Simulation summary

Crystal & Space group & System & Functional & Remark & Result & experiment \\
\hline
Ca6TiO8 & Fm-3m & (100) surface plane & HSE06, as a correction to r2SCAN & from the mean of two faces 0.4 eV apart & electron affinity (EA) from the HSE06 hybrid functional 0.30 eV; HSE06 ionization potential of the most stable surface 5.55 eV & - \\
NaTa3N5 & Cmcm & (010) surface plane & DFT (r2SCAN) & - & WF 2.0 eV & - \\
ordered HgTe0.875Se0.125 & F-43m & - & r2SCAN+rVV10 & - & volume per atom 34 Å³/atom & - \\
ScVGe & I4/mmm & - & DFT (r2SCAN) & - & elongation of the equilibrium crystal habit 1; degree of flatness of the equilibrium particle shape 1.64; largest {hkl} Wulff area fraction 44 %; ⟨γ⟩_Wulff 1.403 J/m2; formation energy of a 5 nm nanoparticle -0.489 eV atom⁻¹; particle sphericity from the Wulff construction 0.87 & - \\
ZrSbH & P-6m2 & - & HSE06 with spin-orbit coupling & - & HSE06 band gap reduction due to spin-orbit coupling 0.06 eV & - \\
La2Co2Te & P6_3/mmc & - & DFT (r2SCAN) & - & elongation of the equilibrium crystal habit 1; degree of flatness of the equilibrium particle shape 1.078; largest {hkl} Wulff area fraction 54 %; ⟨γ⟩_Wulff 0.88 J/m2; formation energy of a 5 nm nanoparticle -0.526 eV atom⁻¹; particle sphericity from the Wulff construction 0.96 & - \\
Fe31Ge & Fm-3m & - & DFT (r2SCAN) & - & shear modulus of elasticity 63 GPa; Young's modulus of elasticity 170 GPa & - \\
KZn2(BO3)Cl2 & R32 & - & hybrid DFT (HSE06) & - & theoretical band gap 5.5 eV & optical gap = 6.39 eV (UV absorption) \\